* RbLiGa2S4 (rubidium lithium gallium sulfide) in I-4, +3% biaxial strain in the (100) plane, other dimensions held: DFT-r2SCAN strain energy per atom 9.567 meV per atom, mean in-plane stress σ∥ (positive = tensile) 2.014 GPa
* Y3PdAg2 intermetallic in P4/mmm, at 1.5 GPa: DFT (LDA) DOS near EF (about ±0.2 eV) 0.727 states/eV per atom
* KNaCdSiS2Se2 in P1: PET-MAD-S 1.6 (machine-learned potential) bulk modulus 32 GPa
* Au3TaS4 in P-43m: DFT-PBEsol calculated energy gap 0.44 eV
* Mg2Zn3STe4 in R3m: CAM-B3LYP calculated direct band gap 4.596 eV
* Pd2LiCd5 intermetallic in Cmmm: r2SCAN+SOC DOS near EF (about ±0.2 eV) 0.317 states/eV per atom
* β-trisilicon tetranitride, +2% uniaxial strain along [0001]: SG4 volume per atom 10.5 Å³/atom; vs experiment: unstrained Si3N4 (P63/m): volume 10.40 Å³/atom (295 K, diffraction)
* α-MgH2 in P42/mnm: DFT-PBEsol elastic stiffness constant C33 133.6 GPa, elastic stiffness constant C44 36.68 GPa, VRH Poisson's ratio 0.239, longitudinal wave velocity of the polycrystalline aggregate 8.122 km/s, vt (polycrystal) 4.753 km/s, θD^el 728.2 K
* TaRuRh2 intermetallic in P4/mmm: DFT-r2SCAN lowest zone-center optical phonon frequency (negative if imaginary) 129.1 cm-1
* In2SnPb intermetallic in I-4m2, +2% uniaxial strain along [010]: r2SCAN+rVV10 (remark: doubtful) mean Fermi speed 10.15 10⁵ m/s, strain energy per atom 0.814 meV per atom
* In3PAs2 in I4/mmm: LAK DOS near EF (about ±0.2 eV) 0.486 states/eV per atom
* SrCaAu2Al2 intermetallic in P-3m1: SevenNet-0 (machine-learned potential) lowest zone-center optical phonon frequency (negative if imaginary) 46.86 cm-1
* RuCu8 intermetallic in I4/mmm: DFT-PBEsol (remark: without LO-TO splitting) ω_max(Γ) 239 cm-1
* Ca3Fe2PbO9 (calcium iron lead oxide) in P-3m1: vdW-DF2 DOS near EF (about ±0.4 eV) 0.271 states/eV per atom, spin polarisation in the vicinity of the Fermi level -62.84 %, largest single-site spin moment (m_max) 2.325 μB
* KSrRhF6 in P312, +0.5% biaxial strain in the (11-20) plane: DFT-PBEsol volume per atom 16.4 Å³/atom
* K2H2S in I4/mmm: DFT-HSE06 ΔHf -0.67 eV/atom
* CrAu5 intermetallic in Pmmm: DFT-HSE06 ΔHf -0.09 eV/atom
* D03 Fe3Ge, -1.2% uniaxial strain along [111]: DFT-r2SCAN lattice parameter a 5.743 Å, theoretical density 8.423 g/cc, mean nearest-neighbour distance 2.460 Å, minimum first-shell distance around Fe 2.459 Å, distance from Fe to its farthest first-shell neighbor 2.496 Å, average strain perpendicular to the loading direction 0.357 %; vs experiment: Fe3Ge (Fm-3m): a = 5.77 Å (nanostructure, HAADF-STEM)
* KPN2 in Fd-3m, on the lattice of RbPN2: DFT-HSE06 mean nearest-neighbour distance 1.985 Å, average nearest-neighbor distance at the 20-coordinate K site 3.148 Å
* Sr2CaSSe2 in C2/c: PET-OMat-S (machine-learned potential) shear modulus (VRH average) 29.77 GPa, Young's modulus (Voigt–Reuss–Hill average) 72.96 GPa, Γ-point frequency of the computational cell's topmost phonon branch 218.4 cm-1, Sr3SSe2–Ca3SSe2 mixing energy (Immm endmembers as reference) 12.66 meV per atom, VRH Poisson's ratio 0.225, longitudinal wave velocity of the polycrystalline aggregate 4.625 km/s
* VW2CN2 in C2, at 5 GPa: PBEsol+DMFT calculated energy gap 0.00 eV
* CrMoNi8 intermetallic in P4/m: DFT-HSE06 volume per atom 10.8 Å³/atom
* NiAs-type niobium(II) sulfide, +1% uniaxial strain along [1-100]: HISS volume per atom 15.2 Å³/atom; vs experiment: unstrained NbS (P63/mmc): volume 15.42 Å³/atom (diffraction)
* AgCuAlGaTe4 in I-4: GAM vt (polycrystal) 1.871 km/s, θD^el 196.2 K